Computed values

Formula & Space group & System & Theory & Remark & Result & experimental value \\
\hline
CaO6PbZr2 & No. 123 & - & GGA-PBE & - & volume 14 Å³ per atom & - \\
MnCoAlSn & F-43m & - & GGA-PBE & - & volume 15 Å³ per atom & - \\
BiO3Sc & No. 221 & - & r²SCAN & - & energy of formation -2.2 eV per atom & - \\
Al3As2InSb2 & No. 38 & - & r2SCAN+D3(BJ) & - & calculated smallest direct gap 0.696 eV & - \\
V2WMo & Fm-3m & - & PET-OMat-S (machine-learned potential) & - & energy of formation -0.1 eV per atom & - \\
GeO8SiSn2 & No. 65 & uniaxial strain ∥ [010]: +1.5%, transverse dimensions constant & HSE06@PBE & - & calculated band gap 3.2 eV & - \\
HfO4Zr & No. 7 & under uniaxial strain of +0.5% in the [001] direction & GGA-PBE & - & volume 11 Å³ per atom & - \\
CoIrNi2Si8 & No. 166 & - & GGA-PBE & - & density of states within about 0.4 eV of the Fermi level 0.209 states/eV per atom & - \\
BP & P-6m2 & - & rVV10 & - & bulk modulus 68 GPa & BP (zinc blende, F-43m): bulk modulus 173 GPa (elastic measurements) \\
CdPbSSe & No. 156 & under uniaxial strain of +0.5% in the [11-20] direction & SCAN & doubtful & mean electron mass 0.28 electron masses & - \\
alpha-quartz SiO2 & P3221 & - & GGA-PBE & - & calculated smallest direct gap 6.129 eV & SiO2 (P42/mnm): optical gap 8.75 eV (single crystal, 290 K, optical absorption threshold) \\
2H-CuInO2 & No. 194 & (0001) in-plane biaxial strain of -3% & PBE+D3(BJ) & - & calculated smallest direct gap 0.634 eV & - \\
Ag3Cu3Sn2 & Amm2 & +1% biaxial strain in the (010) plane & PET-OMat-S (machine-learned potential) & - & volume 17 Å³ per atom & - \\
AgCuNiSn & No. 216 & (001) in-plane biaxial strain of +1% & PET-MAD-S 1.6 (machine-learned potential) & - & volume 15 Å³ per atom & - \\
HfZr & No. 166 & under 3 GPa & rev-vdW-DF2 & - & density of states within about 0.2 eV of the Fermi level 1.437 states/eV per atom; mean Fermi velocity 4.815 10⁵ m/s; enthalpy relative to the P-6m2 structure 57.31 meV/atom & - \\
rock-salt MgSe & No. 225 & - & GW (G₀W₀@PBE) & - & calculated smallest direct gap 3.910 eV & MgSe (zinc blende, F-43m): band gap 4.05 eV (300 K) \\
COSrZn2 & No. 156 & - & GGA-PBE & doubtful: it includes the strain energy of another functional's geometry & energy of formation -0.4 eV per atom & - \\
AgVO3 & Fd-3m & on the lattice of AgSbO3 & r²SCAN & - & shear modulus (Hill average) 18.42 GPa; Young's modulus (Hill average) 51.81 GPa; elastic constant C11 108.9 GPa; elastic constant C12 83.31 GPa; elastic constant C44 23.53 GPa & - \\
WMoS2Se2 & P-6m2 & +0.5% uniaxial strain along [1-100] & GFN1-xTB (tight binding) & doubtful: it relaxed to a cell whose proportions differ from the given one's by over 8% & volume 18 Å³ per atom & - \\
FeMnO6P2 & No. 160 & - & PET-OMat-S (machine-learned potential) & - & volume 17 Å³ per atom & - \\
C2FeN2S2 & No. 12 & - & HSE & - & largest spin moment on one atom 3.590 μB & ordered moment 4.95 μB (for Fe, 10 K, neutron powder diffraction) \\
MgPbS3Zn & No. 44 & under 6 GPa & GGA-PBE & - & calculated band gap 0.4 eV & - \\
AlGaInN3 & No. 156 & - & GGA-PBEsol & - & bulk modulus 168 GPa & - \\
AlGaSb2 & No. 8 & (001) in-plane biaxial strain of +2.4% & PET-MAD-S 1.6 (machine-learned potential) & - & volume 30 Å³ per atom & - \\